Crystal & Space group & System & Functional & Result & expt. \\
\hline
Nb$_{3}$GaC$_{2}$ & P6$_{3}$/mmc, no. 194 & gallium-site silicon (Si$_\text{Ga}$), substituted fraction x = 1/8 & r2SCAN & lattice constant a 3.120 Å; lattice constant c 18.90 Å; mean distance from the doped site to its 12 nearest neighbours 2.949 Å; change in volume per atom -0.449 % & - \\
SrZrPI & R3m, no. 160 & - & r2SCAN & lattice constant a 4.101 Å; lattice constant c 22.75 Å; density 5.061 g/cm³; mean distance to the nearest neighbour 2.847 Å; shortest distance between two atoms 2.596 Å & - \\
Cr$_{4}$Ru & I4/m, no. 87 & - & r2SCAN & lattice constant a 6.437 Å; lattice constant c 2.856 Å; density 8.673 g/cm³; mean distance to the nearest neighbour 2.464 Å; shortest distance between two atoms 2.442 Å & - \\
CaCuPtGe$_{2}$ & I$\bar{4}$m2, no. 119 & calcium-site strontium (Sr$_\text{Ca}$), substituted fraction x = 1/5 & r2SCAN & lattice constant a 4.239 Å; lattice constant c 10.21 Å; mean distance from the doped site to its 16 nearest neighbours 3.301 Å; change in volume per atom 1.255 % & - \\
Ti$_{2}$CoIn & P$\bar{1}$, no. 2 & cobalt-site aluminum (Al$_\text{Co}$), substituted fraction x = 1/6 & r2SCAN & lattice constant a 3.126 Å; lattice constant b 6.490 Å; lattice constant c 6.904 Å; mean distance from the doped site to its 9 nearest neighbours 2.651 Å; change in volume per atom 1.682 % & - \\
ordered Ga$_{0.75}$Al$_{0.25}$Se$_{0.625}$S$_{0.375}$ & P3m1, no. 156 & sulfur-site tellurium (Te$_\text{S}$) (site 2 of 3), substituted fraction x = 1/9 & r2SCAN+D3(BJ) & lattice constant a 3.704 Å; lattice constant c 32.10 Å; mean distance from the doped site to its 3 nearest neighbours 2.634 Å; change in volume per atom 1.689 % & - \\
Y$_{3}$Zr$_{3}$TaN$_{8}$ & R$\bar{3}$m, no. 166 & - & r2SCAN & lattice constant a 6.518 Å; lattice constant c 16.54 Å & - \\
In4Te2SeS & R3m & - & r2SCAN+D3(BJ) & lattice constant a 4.145 Å; lattice constant c 51.13 Å & - \\
Ag$_{6}$SiSO$_{8}$ & I4$_{1}$/amd, no. 141 & silver-site sodium (Na$_\text{Ag}$) (5-fold site), substituted fraction x = 1/12 & r2SCAN & lattice constant a 6.968 Å; lattice constant c 17.95 Å; mean distance from the doped site to its 2 nearest neighbours 2.236 Å; change in volume per atom 0.372 % & - \\
willemite-type zinc germanate & - & zinc-site aluminum (Al$_\text{Zn}$) (site 1 of 2), substituted fraction x = 1/12 & r2SCAN & lattice constant a 14.27 Å; lattice constant c 9.513 Å; mean distance from the doped site to its 4 nearest neighbours 1.785 Å; change in volume per atom -0.263 % & - \\
ordered Ge$_{0.75}$Si$_{0.25}$ & P3m1, no. 156 & - & r2SCAN & lattice constant a 3.957 Å; lattice constant c 26.01 Å & - \\
Li5CuO4 & - & (100) film, about 10 Å thick (on the ordered crystal's own axes) & PBEsol & lattice constant a 4.855 Å; lattice constant b 5.502 Å; mean distance to the nearest neighbour 1.877 Å; height between the outermost atoms 8.508 Å & - \\
LaRu2GeN & Cmcm & - & r2SCAN & lattice constant a 3.958 Å; lattice constant b 11.32 Å; lattice constant c 7.270 Å; density 8.721 g/cm³; mean distance to the nearest neighbour 2.181 Å; shortest distance between two atoms 1.873 Å & - \\
Ca$_{6}$S$_{5}$ & C2/m, no. 12 & sulfur-site antimony (Sb$_\text{S}$) (site 3 of 3), substituted fraction x = 1/15 & r2SCAN & lattice constant a 7.028 Å; lattice constant b 12.13 Å; lattice constant c 7.045 Å; mean distance from the doped site to its 6 nearest neighbours 2.964 Å; change in volume per atom 3.172 % & - \\
ordered SiS$_{1.5}$Se$_{0.5}$ & Cm, no. 8 & sulfur-site arsenic (As$_\text{S}$) (site 2 of 3), substituted fraction x = 1/24 & HSE06+D3 & lattice constant a 11.65 Å; lattice constant b 5.620 Å; lattice constant c 5.608 Å; mean distance from the doped site to its 2 nearest neighbours 2.346 Å; change in volume per atom 0.159 % & - \\
YGe$_{2}$TaO$_{8}$ & I$\bar{4}$, no. 82 & - & r2SCAN & lattice constant a 4.876 Å; lattice constant c 10.71 Å & - \\
BaHf$_{2}$O$_{5}$ & C2/m, no. 12 & oxygen-site arsenic (As$_\text{O}$) (site 3 of 8), substituted fraction x = 1/30 & HSE06 & lattice constant a 18.74 Å; lattice constant b 4.145 Å; lattice constant c 9.866 Å; mean distance from the doped site to its 3 nearest neighbours 2.560 Å; change in volume per atom 4.241 % & - \\
UMoC$_{2}$ & Pnma, no. 62 & - & r2SCAN & lattice constant a 5.626 Å; lattice constant b 3.217 Å; lattice constant c 11.04 Å; density 11.90 g/cm³; mean distance to the nearest neighbour 2.205 Å; shortest distance between two atoms 2.144 Å & a = 5.625, b = 3.249, c = 10.98 Å (diffraction, on the paper's own axes) \\
L12 Mn3Ge & Pm-3m & - & r2SCAN & lattice constant a 3.785 Å & a = 3.802 Å (powder, X-ray Rietveld refinement) \\
CrB-type yttrium monosilicide & Cmcm, no. 63 & yttrium-site lanthanum (La$_\text{Y}$), substituted fraction x = 1/16 & r2SCAN & lattice constant a 4.310 Å; lattice constant b 10.61 Å; lattice constant c 3.850 Å; mean distance from the doped site to its 7 nearest neighbours 3.080 Å; change in volume per atom 1.288 % & - \\
KMg$_{2}$Cd$_{2}$As$_{3}$ & R$\bar{3}$m, no. 166 & - & HSE06 & lattice constant a 4.455 Å; lattice constant c 36.17 Å; density 4.305 g/cm³; mean distance to the nearest neighbour 2.739 Å; shortest distance between two atoms 2.596 Å & - \\
Y2HfN3 & I4/mmm & - & r2SCAN & lattice constant a 3.371 Å; lattice constant c 14.23 Å; density 8.180 g/cm³; mean distance to the nearest neighbour 2.291 Å; shortest distance between two atoms 2.238 Å & - \\
Ta$_{2}$Nb$_{2}$Ru & I4/mmm, no. 139 & - & r2SCAN & lattice constant a 3.215 Å; lattice constant c 16.43 Å & - \\
Chevrel-phase NpMo$_{6}$Se$_{8}$ & - & - & PBEsol & lattice constant a 9.254 Å; lattice constant c 11.85 Å & a = 9.45, c = 11.91 Å (rhombohedral, hexagonal axes) \\